EuCuIn4 (Cmcm): calculated and measured properties

Volume: calculated: r2SCAN 23.47 Å³/atom; PBE+U 24.68 Å³/atom | experiment: 23.38 Å³/atom (diffraction)